* VGe2 [I4/mmm]: DFT-r2SCAN (remark: doubtful: two programs disagree under PBEsol) 589 nm extinction coefficient 2.697
* Mn3Si [No. 225]: DFT-r2SCAN C12 143.6 GPa, C44 150.2 GPa, largest local magnetic moment (spin contribution) 3.117 μB, ν_VRH 0.326; vs experiment: ordered moment = 0.19 μB (D0_3, for Mn, 4.2 K, B/D sites)
* zinc-blende ZnTe: DFT-r2SCAN volume per atom 29 Å³/atom; vs experiment: volume = 28.08 Å³/atom (diffraction)
* In2AsSb [No. 115]: RPA@r²SCAN E − E(R3m ordering) -5.309 meV/atom
* BaPb2Te3 [No. 164]: DFT-HSE06 crystal density 6.896 g cm⁻³, average distance from each atom to its closest neighbor 3.321 Å, cell length a 4.729 Å, lattice constant c 23.24 Å, average nearest-neighbor distance at the 6-coordinate Pb site 3.292 Å
* Na2UF8 [No. 139], +1.2% (001) biaxial strain: DFT-r2SCAN hole effective mass (harmonic mean over directions) 4.010 m_0, strain energy per atom 0.526 meV/atom, average in-plane stress (tensile positive) 0.471 GPa
* Pd2GeS6 [No. 12]: DFT (LDA) 50th-percentile optical transition energy 2.292 eV, hole effective mass (harmonic mean over directions) 1.069 m_0
* MgCd3SeTe3 [No. 156], -1.2% (0001) biaxial strain: DFT-PBEsol calculated smallest direct gap 0.509 eV
* CsCrV2O7 [No. 13]: PBE+U total magnetic moment per atom 0.3 μ_B/atom
* Fe5Pt4Ni [No. 123], uniaxial ε_[001] = +1.5%, ε⊥ = 0: DFT-r2SCAN (remark: doubtful) strain energy per atom 2.792 meV/atom
* Cu3In4Sn [No. 99]: DFT-PBEsol ΔHf 0.1 eV/atom
* FeCoF6 [No. 148]: DFT-PBEsol total magnetic moment per atom 0.1 μ_B/atom
* CaCrF5 [Immm]: SCAN+rVV10 largest local magnetic moment (spin contribution) 2.817 μB
* SrNiSO6 [No. 149], -0.5% (0001) biaxial strain: DFT-PBEsol me* 2.81 m_0
* VRu [No. 74]: optB86b-vdW electronic density of states near the Fermi level (within about 0.2 eV) 0.937 states/eV per atom, mean carrier speed at the Fermi energy 3.541 10⁵ m/s
* Cu3AsS4 [No. 215], -1.6% (001) biaxial strain: DFT-PBEsol electronic density of states near the Fermi level (within about 0.2 eV) 0.297 states/eV per atom, strain energy per atom 2.462 meV/atom, average in-plane stress (tensile positive) -1.373 GPa
* α-O [C2/m], +1% uniaxial strain along [010]: BEEF-vdW largest local magnetic moment (spin contribution) 0.821 μB, strain energy per atom -0.155 meV/atom, uniaxial stress σ (positive in tension) 0.069 GPa
* Ti4MoCu3 [No. 123]: MS1 (remark: doubtful: it includes the strain energy of another functional's geometry) ΔHf -0.1 eV/atom
* K2In2O2TeS [No. 25]: DFT-r2SCAN ΔHf -1.2 eV/atom
* MgTiCl6 [R-3]: DFT-HSE06 calculated smallest direct gap 3.280 eV, isotropic shear modulus μ (Hill approximation) 20.11 GPa, isotropic Young's modulus in the Voigt–Reuss–Hill (VRH) scheme 46.82 GPa, C11 42.69 GPa, C12 2.54 GPa, C13 16.49 GPa
* V2ReS6 [No. 8], -0.75% strain applied along the [010] axis: r²SCAN+rVV10 volume per atom 17 Å³/atom
* Rb4TaNb3N8 [P-4]: DFT-r2SCAN crystal density 4.835 g cm⁻³, average distance from each atom to its closest neighbor 2.219 Å, cell length a 6.013 Å, lattice constant c 8.679 Å, average nearest-neighbor distance at the 4-coordinate Rb site 3.074 Å
* ScGa3N2As2 [No. 8], at p = 3 GPa: DFT-PBEsol electronic density of states near the Fermi level (within about 0.2 eV) 0.120 states/eV per atom
* CoRuAs [F-43m]: DFT-PBEsol C12 163.1 GPa, C44 37.02 GPa, largest local magnetic moment (spin contribution) 0.314 μB, ν_VRH 0.392, longitudinal sound velocity vl (polycrystalline) 5.513 km/s, speed of sound (shear waves, polycrystal) 2.326 km/s
* Ba3Sr5Ti8O24 [No. 123], +3% (110) biaxial strain: DFT-r2SCAN calculated smallest direct gap 2.182 eV
* Hf4CrAlN2 [No. 187]: DFT-PBEsol (remark: doubtful) ΔHf -0.9 eV/atom
* delta-Al3Ni2, shear strain of +4.5% between the [1-100] and [11-20] directions: DFT-HSE06 calculated band-gap energy 0.0 eV
* GeCO4 [No. 82]: RPA@r²SCAN ΔHf -1.4 eV/atom
* HgBi2O4 [C2/m]: DFT-PBEsol ΔHf -1.0 eV/atom
* La3Pd4Cu4 [No. 71], +1% strain applied along the [100] axis: DFT-HSE06 volume per atom 20 Å³/atom
* Ag4Ga4Se7Te [No. 156]: r²SCAN+D3(BJ) calculated band-gap energy 0.0 eV
* RbTe [No. 189], at p = 0.5 GPa: DFT-PBEsol volume per atom 44 Å³/atom